DFT results

- MgHg12 [Im-3]: PBEsol formation energy -0.05 eV/atom
- CuIn5Se4S4 [P-42m]: HSE06 calculated band gap 1.42 eV [measured: CuIn5Se4S4 (phase not stated): band gap = 1.3 eV (film, spray-pyrolysed)]
- K2PbIn2O6 [Cmcm]: DD-RSH-CAM with spin-orbit coupling calculated band gap 4.59 eV
- Pb3Sn [P-4m2]: r2SCAN+rVV10 width of the hyperbolic range of photon energy 0.00 eV, chroma C* 11, lightness L* 70, redness a* 0.00, yellowness b* -11, least plasma energy over polarisations 2.97 eV
- Hf3ZrO [P-1], (211) surface plane: r²SCAN work function 3.43 eV
- Cu2CdSiSe4 [I-42m]: r2SCANh volume 22.4 Å³/atom
- Bi2WO6 [C2/m]: r²SCAN electronic permittivity by r2SCAN 6.17
- 4H-silver [P63/mmc]: r²SCAN phonon-limited resistivity at 300 K along the best direction in r2SCAN, with any correction for spin-orbit coupling 1.92 μΩ cm
- TiCo5 [Cmmm]: r2SCAN+DMFT at 600 K with a fixed double counting, paramagnetic, with an assumed rate for phonons (remark: with mostly assumed scattering) resistivity at 600 K by DMFT 49 μΩ cm
- LaYCr2O8 [I-4m2]: r2SCAN+U calculated band gap 0.39 eV
- Lu2UO6 [Immm]: perturbation theory (r2SCAN) electronic permittivity, as AMSET was given it 5.8
- BiSb4S8 [F-43m]: G0W0 from r2SCAN narrowing of the bands at the Fermi level by G0W0 from r2SCAN -7 %, occupied bandwidth by G0W0 from r2SCAN 5.48 eV, quasiparticle weight Z at the Fermi level by G0W0 from r2SCAN 0.645
- MoCr2 [Fd-3m]: r2SCAN+rVV10 spin polarisation of the current, negative for the minority spin 0.00 %, root-mean-square Fermi velocity 2.12 10⁵ m/s, lowest plasma frequency of any direction 3.45 eV, resistivity times mean free path 9.9 10⁻¹⁶ Ω m², resistivity times mean free path, along the best axis 9.9 10⁻¹⁶ Ω m², resistivity times mean free path, along the worst axis 9.9 10⁻¹⁶ Ω m²
- cubic barium zirconate [Pm-3m]: AMSET (on r2SCAN's bands) mobility of electrons in the photodiode 47.7 cm²/(V s), mobility of holes in the photodiode 6.9 cm²/(V s)
- Sr2TeBr2 [R-3m]: HSE06 calculated band gap 3.65 eV
- SrZrSi2O7 [P21/c]: r2SCAN+rVV10 volume 13.2 Å³/atom [measured: volume = 13.28 Å³/atom (295 K, diffraction)]
- OsSn [P213]: r²SCAN density 14.74 g/cm³, energy above competing phases 457 meV/atom, cohesive energy 5.23 eV/atom
- Li2CeN2 [P-3m1], (0001) surface: r²SCAN ionization potential 2.81 eV
- ZrTi2PdO [Cmcm]: r²SCAN bulk modulus 168 GPa
- CuZn2AlS4 [I-42m], (110) surface plane: r²SCAN surface energy 0.61 J/m2
- TiV2O4 [Cmmm], temperature: 300: r2SCAN+U (remark: without scattering by spins) lattice thermal conductivity in its best direction at 300 K by the Boltzmann equation in r2SCAN+U 21.77 W/(m K), mean lattice thermal conductivity with one isotope of each element at 300 K by the Boltzmann equation in r2SCAN+U 13.64 W/(m K), lattice thermal conductivity along a at 300 K by the Boltzmann equation in r2SCAN+U 10.27 W/(m K), lattice thermal conductivity along b at 300 K by the Boltzmann equation in r2SCAN+U 8.73 W/(m K), lattice thermal conductivity along c at 300 K by the Boltzmann equation in r2SCAN+U 21.77 W/(m K)
- LiYMo2O8 [I-4], (112) surface: r²SCAN surface energy 0.58 J/m2
- SrAuO2 [C2/m]: r²SCAN calculated band gap 1.82 eV
- YPt2Zn4 [P42/mnm]: r²SCAN spin polarisation of the current, negative for the minority spin 0.00 %, lowest plasma frequency of any direction 4.60 eV, highest plasma frequency of any direction 5.91 eV, resistivity times mean free path 14.3 10⁻¹⁶ Ω m², resistivity times mean free path, along the best axis 11.4 10⁻¹⁶ Ω m², resistivity times mean free path, along the worst axis 16.3 10⁻¹⁶ Ω m²
- Hf3ZrN4 [P63/mmc]: r²SCAN (remark: with spin-orbit coupling) energy above competing phases 31 meV/atom
- cobalt dititanate [Cmcm]: r2SCAN+U calculated least direct gap 2.39 eV
- Pb3O4 [Pbam]: an optimally tuned hybrid with spin-orbit coupling calculated band gap 1.97 eV [measured: Pb3O4 (red lead, P42/mbc): band gap = 2.14 eV]
- Fe3Ni4H [I4mm]: r²SCAN volume 10.0 Å³/atom
- indium disilicate [C2/m]: r2SCANh calculated band gap 4.59 eV
- K3Ca(HPO4)(PO4) [Cm]: BSE on r2SCAN linear dichroism of the O K edge 1.63 Mb, depth of the O K edge's first peak under the conduction band by the Bethe-Salpeter equation 0.2 eV
- Nb2AlC MAX phase [P63/mmc], (10-10) surface plane: r²SCAN surface energy 2.16 J/m2
- Rb2Ta4O11 [R-3c]: r2SCANh formation energy -2.99 eV/atom